Simulation summary

According to hybrid DFT (HSE06), Mg2Zn3SSe4 in R3m, no. 160 (+0.8% biaxial strain in the (10-10) plane) has a mean atomic volume of 23.9 Å³/atom.

According to DFT (r2SCAN), body-centered tetragonal indium has a DOS within ~0.2 eV of EF of 0.407 states/eV per atom, a mean Fermi velocity ⟨vF⟩ of 16.14 10⁵ m/s, an isotropically averaged Drude plasma energy of 10.64 eV, an intraband plasma frequency ωp (E ∥ ab) of 10.44 eV, an unscreened plasma frequency along c of 11.01 eV and a bulk resistivity × MFP, directional mean of 7.477 10⁻¹⁶ Ω m². Experimentally, In (I4/mmm) has a plasma energy of 10.9 eV (unrestricted Drude plus two-Lorentz fit).